Calculated properties

* Au3CoSn3 (#148): r²SCAN volumetric mass density 11.73 g/cm^3, mean nearest-neighbour distance 2.679 Å, cell parameter a 7.700 Å, length of lattice vector c 16.63 Å, ⟨d⟩ from the Co site to its 9 NNs 2.851 Å
* NaAuCl4 (#14): PBEsol volumetric mass density 3.954 g/cm^3, mean nearest-neighbour distance 2.384 Å, cell parameter a 8.456 Å, b-axis length 6.176 Å, length of lattice vector c 11.77 Å, conventional unit-cell parameter β 98.46 °
* Pb4MgS2Se3 (#166): HSE06 volumetric mass density 7.248 g/cm^3, mean nearest-neighbour distance 2.937 Å, cell parameter a 4.201 Å, length of lattice vector c 51.90 Å, ⟨d⟩ from the Mg site to its 6 NNs 2.823 Å
* C16H8Se3 (P212121): r²SCAN+D3(BJ) volumetric mass density 2.297 g/cm^3, mean nearest-neighbour distance 1.259 Å, cell parameter a 3.946 Å, b-axis length 7.676 Å, length of lattice vector c 41.73 Å, ⟨d⟩ from the Se site to its 2 NNs 1.865 Å
* Fe6In2SnSb (P-6m2), spins alternating (11-20) planes: r²SCAN volumetric mass density 7.761 g/cm^3, mean nearest-neighbour distance 2.540 Å
* PoAsBr (#156): r²SCAN+D3(BJ) volumetric mass density 6.918 g/cm^3, mean nearest-neighbour distance 2.892 Å, cell parameter a 4.036 Å, length of lattice vector c 6.189 Å, ⟨d⟩ from the As site to its 6 NNs 2.919 Å
* In4SeS2 (#166): r²SCAN+rVV10 volumetric mass density 5.923 g/cm^3, mean nearest-neighbour distance 2.805 Å, cell parameter a 3.990 Å, length of lattice vector c 36.74 Å, average distance from the In site to the atoms in its nearest-neighbour shell 2.860 Å
* RbLaO2 (R-3m): PBEsol volumetric mass density 5.517 g/cm^3, mean nearest-neighbour distance 2.576 Å, cell parameter a 3.711 Å, length of lattice vector c 19.41 Å, ⟨d⟩ from the O site to its 3 NNs 2.445 Å [measured: a = 3.739, c = 19.64 Å (diffraction)]